| Formula | Symmetry | System | experimental value | Method | Remark | Result |
|---|---|---|---|---|---|---|
| δ-TiH2 | Fm-3m | - | - | optB88-vdW | - | DOS within ~0.2 eV of E_F 0.594 states/eV per atom; mean Fermi speed 1.881 10⁵ m/s |
| ordered Sn0.2Ge0.8Se0.2Te0.8 | No. 8 | As_Te (site 4 of 4), 1 out of 12 | - | rVV10 | - | substitution energy E_sub 0.68 eV |
| B3P2N | No. 36 | - | - | GGA-PBEsol | doubtful: it includes the strain energy of another functional's geometry | formation energy -0.49 eV atom⁻¹ |
| ZnGa2Se4 | No. 82 | In_Zn, +3% (001) epitaxial strain, dopant fraction 1/5 | - | GGA-PBE | doubtful | total spin moment per cell 0.249 μ_B; maximum site-projected spin moment 0.053 μ_B |
| TiSiO4 | C2 | - | - | GGA-PBE | - | mean interatomic distance between titanium and its 4 nearest neighbouring atoms 1.815 Å |
| GaAlNAs | R3m | neutral Ga vacancy, 28-atom cell, from the pure elements | - | MACE-MPA-0 (machine-learned potential) | - | formation enthalpy 0.20 eV |
| Al3P2As | - | (100) film, about 8 Å thick ({110} on the underlying cubic axes) | - | GGA-PBE | - | conduction band minimum below the vacuum level 4.24 eV |
| NbW4 | No. 166 | Ta_Nb, 25% Ta doping | - | GGA-PBE | - | lattice parameter along the a axis 4.532 Å; c-axis length 13.89 Å; average distance from the impurity site to the 8 nearest atoms 2.786 Å; relative change in volume per atom 0.101 % |
| rock-salt LaSb | Fm-3m | (001) surface, 9.7 Å film | bulk LaSb (NaCl type, Fm-3m): band gap = 0 eV (a metal, no gap) | GGA-PBE | - | computed band gap E_g 0.00 eV |
| TaSi2 | No. 139 | (0 0 1) surface plane, d_slab = 4.1 Å | bulk TaSi2 (P6422): band gap = 0 eV (a metal, no gap) | RPBE | - | computed band gap E_g 0.00 eV |
| IrCu3Al5 | No. 44 | (0 1 0) surface plane, d_slab = 13.0 Å | - | GGA-PBEsol | doubtful: the k-mesh, or the interpolation on it, may be too coarse | DOS within ~0.2 eV of E_F 0.338 states/eV per atom |
| ordered SnS1.5Te0.25Se0.25 | No. 6 | - | - | PBE+D3(BJ) | - | mean interatomic distance between selenium and its 3 nearest neighbouring atoms 2.713 Å; mean interatomic distance between tellurium and its 3 nearest neighbouring atoms 2.918 Å |
| Mn2CoAl | No. 216 | - | - | GGA-PBEsol | doubtful | maximum site-projected spin moment 2.377 μ_B |
| Mn2NiZn | No. 123 | - | - | GGA-PBEsol | - | lattice parameter along the a axis 2.893 Å; c-axis length 5.881 Å; mass per unit volume 7.891 g/cm^3; mean NN distance 2.499 Å; min. internuclear distance 2.478 Å |
| L12 Fe3Ge | - | (1 1 1) surface plane, d_slab = 6.2 Å | - | DFT-LDA | - | WF 4.62 eV |
| RhPt | No. 166 | - | - | PET-MAD-S 1.6 (machine-learned potential) | - | average volume per atom 14.6 Å³/atom |